Calculated properties

With r2SCAN+U, we obtain for MgFe3Cr8O16 [P-4m2] a rigidity modulus of 70 GPa and a Young's modulus E of 187 GPa. With r2SCAN, we obtain for Cu4HgIn [F-43m] a rigidity modulus of 29 GPa and a Young's modulus E of 81 GPa. Calculations on hexagonal OsB with r2SCAN yield a rigidity modulus of 233 GPa and a Young's modulus E of 578 GPa. Calculations on In2V2O7 [C2/m] with r2SCAN+U yield a rigidity modulus of 47 GPa and a Young's modulus E of 126 GPa. With r2SCAN, we obtain for ScTi3N4 [R-3m] a rigidity modulus of 196 GPa and a Young's modulus E of 475 GPa. Calculations on AcPtGe3 [I4mm] with r2SCAN+rVV10 yield a rigidity modulus of 51 GPa and a Young's modulus E of 131 GPa. Calculations on Ca2Sb2O7 [Imma] with r2SCAN+U yield a rigidity modulus of 96 GPa and a Young's modulus E of 240 GPa. With r2SCAN, we obtain for Fe3Co4Si [R-3m] a rigidity modulus of 121 GPa and a Young's modulus E of 304 GPa. With r2SCAN, we obtain for Ag4Ga [P21/m] a rigidity modulus of 21 GPa and a Young's modulus E of 58 GPa. Calculations on ilmenite-type MnSnO3 [R-3] with r2SCAN+U yield a rigidity modulus of 57 GPa and a Young's modulus E of 152 GPa. With r2SCAN+rVV10, we obtain for AgIn2AsTe2 [Cc] a rigidity modulus of 17 GPa and a Young's modulus E of 45 GPa. Calculations on ZnIn2SnO6 [R3] with r2SCAN yield a rigidity modulus of 69 GPa and a Young's modulus E of 184 GPa. Calculations on CuPt-ordered Ga2AsP with r2SCAN yield a rigidity modulus of 52 GPa and a Young's modulus E of 129 GPa. With r2SCAN+rVV10, we obtain for Hf2AsTe2 [R-3m] a rigidity modulus of 28 GPa and a Young's modulus E of 70 GPa. With PBEsol, we obtain for La4Bi3Te [I4/mmm] a rigidity modulus of 29 GPa and a Young's modulus E of 75 GPa. With r2SCAN+rVV10, we obtain for SmBi3S6 [P21/m] a rigidity modulus of 29 GPa and a Young's modulus E of 74 GPa. Calculations on SrNi2Si [Pmmn] with r2SCAN+rVV10 yield a rigidity modulus of 33 GPa and a Young's modulus E of 88 GPa. With LDA, we obtain for NiInSb [F-43m] a rigidity modulus of 39 GPa and a Young's modulus E of 103 GPa. Calculations on MgCd2Se3 [Cmc21] with r2SCAN yield a rigidity modulus of 16 GPa and a Young's modulus E of 42 GPa. Experimentally, PbS (Fm-3m) has a shear modulus of 34.3 GPa (treated as isotropic solid) and a Young's modulus of 70.2 GPa (rock salt, ultrasonic sound velocity). With r2SCAN+rVV10, we obtain for galena (PbS) a rigidity modulus of 33 GPa and a Young's modulus E of 84 GPa. With r2SCAN, we obtain for CuBe2GaSe4 [I-42m] a rigidity modulus of 42 GPa and a Young's modulus E of 107 GPa. Calculations on Fe2TiSi [Fm-3m] with r2SCAN+rVV10 yield a rigidity modulus of 175 GPa and a Young's modulus E of 428 GPa. Experimentally, CuAl (C2/m) has a Young's modulus of 155 GPa. With r2SCAN, we obtain for η2-CuAl a rigidity modulus of 79 GPa and a Young's modulus E of 196 GPa. With r2SCAN+U, we obtain for SrCu3Ge4O12 [Im-3] a rigidity modulus of 138 GPa and a Young's modulus E of 346 GPa. With r2SCAN, we obtain for KYO2 [R-3m] a rigidity modulus of 55 GPa and a Young's modulus E of 137 GPa. Calculations on Ca2FeO4 [Cmce] with r2SCAN yield a rigidity modulus of 71 GPa and a Young's modulus E of 181 GPa. Calculations on MAX-phase Mo2GaC with r2SCAN yield a rigidity modulus of 101.3 GPa and a Young's modulus E of 261 GPa. Calculations on Sc4GeTe4 [C2/m] with r2SCAN+D4 yield a rigidity modulus of 35 GPa and a Young's modulus E of 86 GPa. With r2SCAN+rVV10, we obtain for α-Tl2Te2O5 a rigidity modulus of 14 GPa and a Young's modulus E of 35 GPa. Calculations on Sc3GaO6 [R-3] (spin-unpolarized) with r2SCAN yield a rigidity modulus of 85.7 GPa and a Young's modulus E of 223 GPa. With r2SCAN+U, we obtain for YAgCr2O8 [I-4m2] a rigidity modulus of 29 GPa and a Young's modulus E of 79 GPa. With r2SCAN, we obtain for monoclinic LaTaO4 [P21/c] a rigidity modulus of 60 GPa and a Young's modulus E of 157 GPa.